Computed values

[r2SCAN+D3(BJ)] beta-diarsenic tritelluride (No. 166), (0001) plane strained biaxially by +2.25%, remaining dimensions unchanged: ΔE vs. the undeformed cell = 9.971 meV/atom, average in-plane stress (tensile positive) = 2.445 GPa
[HSE06 hybrid DFT] Zn2Hg3Te5 (No. 119), at the lattice parameters of Cd2Hg3Te5: calculated smallest direct gap = 0.496 eV
[DFT-LDA] CuAs2O4 (copper(II) metaarsenite) (No. 135): total magnetic moment per atom = 0.00 Bohr magnetons per atom [experiment: net moment = 0.15 μB/atom (at 1.85 K, by SQUID magnetometry, on randomly oriented crystals)]
[PET-OMat-S (machine-learned potential)] magnesium metasilicate post-perovskite (No. 63), 3 GPa: atomic volume = 8.3 Å^3/atom [experiment: MgSiO3 (Pbca) at ambient pressure: volume = 10.40 Å³/atom (diffraction)]
[DFT-LDA] SrCaPb2Te4 (Imma) (remark: doubtful: it includes the strain energy of another functional's geometry): E_form = -1.06 eV/atom
[MACE-MPA-0+D3(BJ) (machine-learned potential)] La2Y2O4I3Br (I4mm): min. optical phonon freq. at Γ (imag. as negative) = 49.24 1/cm
[GGA-PBEsol] Ta3Cr5 (No. 65): atomic volume = 13.6 Å^3/atom
[rVV10] MoTi2SnS8 (No. 156): average DOS within approximately ±0.4 eV of the Fermi level = 0.343 states/eV per atom, Hill-averaged shear modulus G_H = 22.41 GPa, modulus of elasticity (Hill average) = 57.08 GPa, elastic stiffness c11 = 137.0 GPa, elastic stiffness c12 = 31.16 GPa, elastic stiffness c13 = 13.65 GPa